With MS0, we obtain for an Ag-for-Sb substitution in tetradymite-type Sb2SeTe2 (1 out of 14) a calculated widest gap near the Fermi level of 0.229 eV and a calculated gap between filled and empty levels of 0.000 eV. Experiment gives undoped Sb2SeTe2 (R-3m) a band gap of 0.34 eV (296 K, optical transmission). With EV93, we obtain for Ga4NP3 in No. 8 a calculated widest gap near the Fermi level of 0.944 eV and a calculated gap between filled and empty levels of 0.944 eV. With HSE03, we obtain for a P-for-N substitution (5-fold site) in CsLi2H6N3 in No. 63 (1 out of 12) a calculated widest gap near the Fermi level of 3.286 eV and a calculated gap between filled and empty levels of 3.286 eV. Calculations on CaMg6ZnO8 in P4/mmm with DD-r²SCANH yield a calculated widest gap near the Fermi level of 6.019 eV and a calculated gap between filled and empty levels of 6.019 eV. With HSE06, we obtain for neutral Cd on the Pb site in PbCd3S4 in No. 6 (32 atoms/cell) a calculated widest gap near the Fermi level of 1.942 eV and a calculated gap between filled and empty levels of 1.942 eV. Calculations on CdHg4Te5 in No. 82 with HSE06 yield a calculated widest gap near the Fermi level of 0.252 eV and a calculated gap between filled and empty levels of 0.252 eV. When Hg0.8Cd0.2Te (alloy, F-43m) is measured, the band gap is 0.16 eV (298 K, optical absorption). With PBEsol, we obtain for a neutral Zn vacancy (site 5 of 6) in Zn2STe in Cm (36-atom cell) a calculated widest gap near the Fermi level of 0.489 eV and a calculated gap between filled and empty levels of 0.000 eV. In the lab, undoped ZnS0.5Te0.5 (alloy) shows a band gap of 2.36 eV. With B3PW91, we obtain for Ga2AlB5N8 in Pm a calculated widest gap near the Fermi level of 5.574 eV and a calculated gap between filled and empty levels of 5.574 eV. Calculations on MgAl2O4 (magnesium aluminium oxide) in No. 63 with HSE06 yield a calculated widest gap near the Fermi level of 7.176 eV and a calculated gap between filled and empty levels of 7.176 eV. With DD-PBE0, we obtain for a Pt-for-Si substitution (site 1 of 2) in SiO2 (silicon(IV) oxide) in No. 19 (x_Pt = 6.25%) (remark: doubtful) a calculated widest gap near the Fermi level of 4.734 eV. Experiment gives undoped SiO2 (amorphous, fused silica) a band gap of 9.0 eV (298 K). With AM05, we obtain for orthorhombic indium(II) sulfide in No. 58 a calculated widest gap near the Fermi level of 1.245 eV and a calculated gap between filled and empty levels of 1.245 eV. Experiment gives it a band gap of 2.07 eV (β, orthorhombic, indirect). Calculations on a neutral S vacancy (next to 1 Sn and 2 W) in a sheet of SnWMoS6 (27-atom cell) with PBEsol yield a calculated widest gap near the Fermi level of 0.478 eV and a calculated gap between filled and empty levels of 0.478 eV. With PBEsol, we obtain for a neutral O-site vacancy in BaSbAsO6 in No. 149 (27 atoms/cell) a calculated widest gap near the Fermi level of 2.166 eV and a calculated gap between filled and empty levels of 2.166 eV. With WC, we obtain for Cd3ZnSn2O8 in Imm2 a calculated widest gap near the Fermi level of 0.323 eV and a calculated gap between filled and empty levels of 0.323 eV. With DD-PBE0, we obtain for CdZn6O7 in No. 44 a calculated widest gap near the Fermi level of 2.305 eV and a calculated gap between filled and empty levels of 2.305 eV. With HSE06, we obtain for a Cd-for-Ga substitution in NaGaGeO4 in No. 82 (1 out of 5) a calculated widest gap near the Fermi level of 3.696 eV, a calculated gap between filled and empty levels of 0.263 eV, a net spin moment of the cell of 1 μB and a largest spin moment on one atom of 0.201 μB. With HISS, we obtain for CaRuO4 in No. 80 (remark: doubtful) a calculated widest gap near the Fermi level of 2.947 eV. Calculations on a neutral N-site vacancy in Ga2NP in No. 115 (32 atoms/cell) with HSE06 yield a calculated widest gap near the Fermi level of 0.908 eV and a calculated gap between filled and empty levels of 0.000 eV. Calculations on a Mg-for-Al substitution (site 1 of 2) in Ga2Al3N5 in No. 139 (1 out of 15) with HSE06 yield a calculated widest gap near the Fermi level of 3.337 eV and a calculated gap between filled and empty levels of 0.000 eV. Measurements on Al0.6Ga0.4N (alloy, wurtzite, P63mc) find a band gap of 4.72 eV (film, 295 K, optical transmission). Calculations on an As-for-O substitution (site 3 of 3) in WAlO4 in No. 12 (1 out of 24) with HSE06 yield a calculated widest gap near the Fermi level of 0.982 eV, a calculated gap between filled and empty levels of 0.982 eV, a net spin moment of the cell of 1 μB and a largest spin moment on one atom of 0.227 μB. Calculations on a neutral Rb-on-Ca antisite in Rb2CaMgSb2 in P-4m2 (24-atom cell) with r2SCAN yield a calculated widest gap near the Fermi level of 1.132 eV and a calculated gap between filled and empty levels of 0.000 eV. Calculations on Zn substituting for Ga (next to 2 P and 2 Sb) in In3Ga2P3Sb2 in Cm (1 in 6) with HSE06 yield a calculated widest gap near the Fermi level of 0.417 eV and a calculated gap between filled and empty levels of 0.000 eV. Calculations on a neutral Sn vacancy in SnGe5Se5Te in P3m1 (48-atom cell) with optPBE-vdW yield a calculated widest gap near the Fermi level of 0.235 eV and a calculated gap between filled and empty levels of 0.000 eV. With HISS, we obtain for a Cl-for-O substitution (3-fold site) in Sr2Ta2O7 (strontium pyrotantalate) in No. 12 (1 out of 21) a calculated widest gap near the Fermi level of 3.652 eV, a calculated gap between filled and empty levels of 2.677 eV and a net spin moment of the cell of 1 μB. In experiments on undoped Sr2Ta2O7 (Cmcm), the band gap is 4.6 eV.